Pb3Zn3V2TeO14 (space group P321); r2SCAN + SOC; r2SCAN gap with the coupling: 3.24 eV [expt.: band gap 3.68 eV (trigonal)]
Na2YAcS4 (space group P2/m); r2SCAN + SOC; r2SCAN gap with the coupling: 2.71 eV
Fr3K2H5 (space group C2/m); r2SCAN + SOC; r2SCAN gap with the coupling: 2.53 eV
Na2SnGeO5 (space group P4/nmm); r2SCAN + SOC; r2SCAN gap with the coupling: 2.65 eV
MgHfTeO6 (space group P-31c); r2SCAN + SOC; r2SCAN gap with the coupling: 3.61 eV
AgNbCl6 (space group C2/m); r2SCAN + SOC; r2SCAN gap with the coupling: 1.30 eV
Ba3SrBiO6 (space group R-3); r2SCAN + SOC; r2SCAN gap with the coupling: 0.77 eV
NaTlZnCl4 (space group P21/m); r2SCAN + SOC; r2SCAN gap with the coupling: 4.29 eV
CsRb2KSb2O5 (space group Cm); r2SCAN + SOC; r2SCAN gap with the coupling: 3.18 eV
RbNaIn2Br8 (space group I-4m2); r2SCAN + SOC; r2SCAN gap with the coupling: 3.33 eV
La3BiO6 (space group R-3); r2SCAN + SOC; r2SCAN gap with the coupling: 2.80 eV
KAs2Se4 (space group P-1); r2SCAN + SOC; r2SCAN gap with the coupling: 1.30 eV
H (space group Pa-3); r2SCAN + SOC; r2SCAN gap with the coupling: 10.13 eV [expt.: H2 (P63/mmc): band gap 14.5 eV (vacuum-ultraviolet absorption)]
Cs4Au2BiP (space group Amm2); r2SCAN + SOC; r2SCAN gap with the coupling: 1.04 eV
NbSbO4 (space group Pnna); r2SCAN + SOC; r2SCAN gap with the coupling: 2.81 eV [expt.: NbSbO4 (Pna21): band gap 3.1 eV (powder, diffuse reflectance)]
KLaSiO4 (space group Pnma); r2SCAN + SOC; r2SCAN gap with the coupling: 5.14 eV
C12H11NO6 (space group P-1); r2SCAN + SOC; r2SCAN gap with the coupling: 2.44 eV
PdHfSe2 (space group P21/c); r2SCAN + SOC; r2SCAN gap with the coupling: 0.50 eV
Rb6AlSb3 (space group P21/m); r2SCAN + SOC; r2SCAN gap with the coupling: 0.74 eV
Cs2RbCdH5 (space group I4/mcm); r2SCAN + SOC; r2SCAN gap with the coupling: 2.96 eV
C16H18O6 (space group P-1); r2SCAN + SOC; r2SCAN gap with the coupling: 2.43 eV
C2H12B2N2 (space group P21/c); r2SCAN + SOC; r2SCAN gap with the coupling: 6.68 eV
Na2MgHfS4 (space group P2/m); r2SCAN + SOC; r2SCAN gap with the coupling: 1.65 eV
KZnAuSe2 (space group Cmme); r2SCAN + SOC; r2SCAN gap with the coupling: 1.60 eV
C17H19MnO2 (space group P-1); r2SCAN + SOC; r2SCAN gap with the coupling: 2.80 eV
AuSbSe3 (space group C2/m); r2SCAN + SOC; r2SCAN gap with the coupling: 0.26 eV
Cs2SbBr6Cl (space group Fm-3m); r2SCAN + SOC; r2SCAN gap with the coupling: 0.48 eV
PbMgF6 (space group R-3); r2SCAN + SOC; r2SCAN gap with the coupling: 4.07 eV
CaMg2Ti2O7 (space group Cmc21); r2SCAN + SOC; r2SCAN gap with the coupling: 3.01 eV
RbIn2AcBr6 (space group R3); r2SCAN + SOC; r2SCAN gap with the coupling: 3.43 eV
C4H4CdN4O6 (space group P21/c); r2SCAN + SOC; r2SCAN gap with the coupling: 2.88 eV
AuAlS2 (space group R-3m); r2SCAN + SOC; r2SCAN gap with the coupling: 1.93 eV